Calculated properties

1. C7H8N4S (space group No. 4): PET-MAD-S 1.6+D3(BJ) (machine-learned potential) volume per atom 10 Å³/atom; vs experiment: volume = 10.49 Å³/atom (296 K, diffraction)
2. BiCu2In2Sb (space group No. 115), at 1 gigapascals: optB88-vdW (remark: doubtful: the k-mesh, or the interpolation on it, may be too coarse) N(E) within ~0.2 eV of E_F 0.518 states/eV per atom
3. Co4FeGa2Mn (space group No. 123): LDA (remark: without LO-TO splitting) highest Γ-point phonon frequency 313 cm^-1
4. Hf4FeCu3 (space group Pmmm): r²SCAN (remark: doubtful: it includes the strain energy of another functional's geometry) formation energy -0.1 eV/atom
5. Cu3NiV12 (space group No. 139), in the unit cell of Ti12Cu3Ni: HSE06 N(E) within ~0.4 eV of E_F 0.925 states/eV per atom
6. Al3As2B3P4 (space group No. 156): PET-OMAD-S (machine-learned potential) lowest ω_opt(Γ) (< 0 if imaginary) 55.42 cm^-1
7. IrRu7 (space group No. 225): SevenNet-0 (machine-learned potential) lowest ω_opt(Γ) (< 0 if imaginary) -116.4 cm^-1
8. Cd2S2SeTeZn2 (space group No. 38): r²SCAN hole effective mass m_h* harmonically averaged over directions 0.301 m_e
9. BiCuO2 (space group No. 11), (001)-plane biaxial strain: -2.25%: PBE0 calculated E_g^dir 2.873 eV
10. B2O6SnV (space group No. 148): PBEsol+U calculated band gap E_g 1.2 eV
11. AlFeMn2V2 (space group No. 63): PET-OMat-S (machine-learned potential) G_Hill 85.36 GPa, Young's modulus E in the Hill approximation 218.3 GPa, Poisson's ratio from the Hill-averaged bulk and shear moduli 0.279, polycrystalline longitudinal elastic wave velocity v_l 6.520 km/s, polycrystalline transverse sound velocity 3.612 km/s, Debye characteristic temperature from elastic data 516.7 K
12. Bi2O6Pb (space group No. 162): HSE06 calculated band gap E_g 1.5 eV; vs experiment: optical gap = 1.92 eV (PbSb2O6 type, diffuse reflectance)
13. nickeline (nickel arsenide) (space group No. 194): LDA lowest ω_opt(Γ) (< 0 if imaginary) 120.1 cm^-1
14. BeOsSi (space group I4mm): HSE06 calculated band gap E_g 1.2 eV
15. Fe8ZnZr3 (space group No. 160), ferromagnetic order: GGA-PBEsol magnetization M 0.9 μ_B/atom
16. Cd2HgSe4Zn (space group No. 46): PET-OMat-S (machine-learned potential) bulk modulus 46 GPa
17. AsSbSeTe2 (space group No. 5), at 2 gigapascals: LDA volume per atom 26 Å³/atom
18. C2HCl5 (space group No. 62): LDA conduction-band effective mass 2.14 m_e
19. Cs6OSe2 (space group P-3m1), at 0.5 GPa: r²SCAN volume per atom 38 Å³/atom
20. La4O12Ti3 (space group No. 148), (0001)-plane biaxial strain: +1.6%: r²SCAN calculated E_g^dir 3.265 eV; vs experiment: unstrained La4O12Ti3 (R-3): band gap = 3.95 eV (powder, diffuse reflectance onset)
21. CoPtCu6 (space group P-6m2), on the lattice of CoPtNi6: GGA-PBEsol polycrystalline transverse sound velocity 2.382 km/s, Debye characteristic temperature from elastic data 358.8 K
22. B6Hf2Mg (space group No. 191), in the unit cell of MgNb2B6: HSE06 calculated band gap E_g 0.0 eV
23. CdMnNi6 (space group No. 187): GGA-PBEsol N(E) within ~0.2 eV of E_F 1.040 states/eV per atom, near-E_F spin polarization -40.87 %, highest spin moment of any atom 3.227 Bohr magnetons
24. Al2Sr2Te5 (space group No. 164), in the unit cell of Ca2Al2Te5: optB88-vdW hole effective mass m_h* harmonically averaged over directions 0.462 m_e